Q: What does DFT (PBEsol) give for Ga2AlP3 (Cc)?
A: The volume is 20.2 Å³/atom.

Task: estimate the PBE+U result for Eu2Zn5Al (Cmcm).
Answer: volume 21.8 Å³/atom

Task: estimate the r2SCAN meta-GGA result for ordered PbHf0.5Ti0.5O3 (P4/mmm).
Answer: volume 13.1 Å³/atom

Task: estimate the PET-OMat-S (machine-learned potential) result for Na6CTe (R-3m).
Answer: volume 28.3 Å³/atom

Q: What does SevenNet-0 (machine-learned potential) give for TiNbCu4 (F-43m)?
A: The volume is 13.4 Å³/atom.

Task: estimate the PET-MAD-S 1.6 (machine-learned potential) result for Pb3STe2 (I4/mmm) (+1.2% uniaxial strain parallel to [001]).
Answer: volume 32.7 Å³/atom

Q: What does SevenNet-l3i5 (machine-learned potential) give for OsFe3B8 (Amm2)?
A: The volume is 8.1 Å³/atom.

In the lab, unstrained WO2 (P21/c) shows a volume of 11.09 Å³/atom (diffraction).
Task: estimate the PET-OMAD-S (machine-learned potential) result for rutile WO2 (P42/mnm) (+1.2% biaxial strain in the (001) plane).
Answer: volume 11.2 Å³/atom